DFT results

According to r2SCAN, MnP-type rhodium monosilicide (no spin) has a formation energy of -0.8 eV per atom. In experiments on RhSi (P213), the formation enthalpy is -122.17 kJ/mol.
According to r²SCAN+U, VTcO4 [I41md] has a spin polarisation of a current along its best direction of 0.0 %, a largest altermagnetic splitting of 0.00 eV, a mean altermagnetic splitting of 0.000 eV and a lead of the best altermagnetic order over the best other of -19.5 meV per magnetic atom.
According to HSE06, europium oxide fluoride [P4/nmm, #129] has a calculated band gap of 3.0 eV.
At the PBE level, double perovskite Sr2CrOsO6 [Fm-3m, #225] shows a density of 7.07 g/cm³, an energy above competing phases of 86 meV/atom and a cohesive energy of 5.56 eV/atom.
At the r2SCAN level, Fe2 K1 Se3 [Cmcm, #63] shows a shear modulus of 10 GPa and a Young's modulus of 25 GPa.
At the r²SCANh level, Be1 N2 W1 [R3m, #160] shows a volume of 9 Å³ per atom.
At the r²SCAN+U level, iron orthovanadate [C2, #5] shows a volume of 11 Å³ per atom. In experiments on FeVO4 (Cmcm), the volume is 11.86 Å³/atom (diffraction).
At the r2SCAN level, KMn3AsTe2 [C2/m] shows a volume of 29 Å³ per atom.
At the HSE06 level, thorium ditelluride [R-3m, #166] shows a calculated band gap of 1.6 eV.
At the r2SCAN level, ScUO4 [P4/mmm] (remark: the magnetic order is undecided) shows a largest atomic moment of 0.94 μB, a magnetisation of 0.17 T and a lead of parallel spins over the best other order of 1 meV per magnetic atom.
According to PBEsol+DMFT at 600 K, paramagnetic, cubic perovskite BaVO3 has a mass enhancement by DMFT of 1.7, an electronic heat capacity coefficient γ by DMFT, per formula unit of 8.9 mJ/(mol K²), a largest instantaneous local moment along one axis by DMFT of 1.60 μB, a paramagnet's largest lasting local moment along one axis by DMFT of 0.5 μB and a paramagnet's gap by DMFT of 0.0 eV.
At the r2SCAN level, O4 Pd1 U1 [P2_1/c, #14] shows a formation energy of -2.3 eV per atom.
According to HSE06, tetradymite (Bi2Te2S) [R-3m] has a calculated band gap of 0.8 eV. As measured, it has a band gap of 0.22 eV (polycrystal, from the Seebeck coefficient against temperature).
According to r²SCAN with spin-orbit coupling, Au1 Bi1 K2 [Cmcm, #63] has a band gap with spin-orbit coupling in r2SCAN of 1.10 eV.
At the r²SCAN+rVV10 level, rock salt dysprosium monosulfide shows a formation energy of -2.3 eV per atom.
According to r²SCAN+rVV10, As1 Ca3 Cu3 P2 [P6_3/mmc, #194] has a density of 4.44 g/cm³, an energy above competing phases of 7 meV/atom and a cohesive energy of 4.22 eV/atom.
According to r²SCAN+rVV10, Ba1 Pb1 Ra1 [Pnma, #62] has a volume of 46 Å³ per atom.
At the r2SCAN level, H5 K1 Mn1 Na2 [I4/mcm, #140] shows a formation energy of -0.2 eV per atom.
According to r²SCAN+rVV10, La1 P4 Y3 [Cmmm, #65] has a net magnetic moment of 0.0 μB per atom.
According to r2SCAN, Co2 Ge2 La1 [I4/mmm, #139] has a largest atomic moment of 1.10 μB, a magnetisation of 0.00 T, a size of the spin polarisation at Fermi level of 0.0 % and a lead of parallel spins over the best other order of -23.9 meV per magnetic atom.
At the r²SCAN+U level, Be3MnO4 [P21] shows a net magnetic moment of 0.0 μB per atom.
At the r²SCAN+rVV10 level, Ba1 S3 U1 [Pnma, #62] shows a volume of 28 Å³ per atom. Experimentally, it has a volume of 27.70 Å³/atom (100 K, diffraction).
According to r2SCAN, As1 H3 Lu2 [P-3m1, #164] has a volume of 13 Å³ per atom.
At the r²SCAN+U level, Ga2 O8 P1 V1 [C2, #5] shows a shear modulus of 18.8 GPa and a Young's modulus of 36.8 GPa.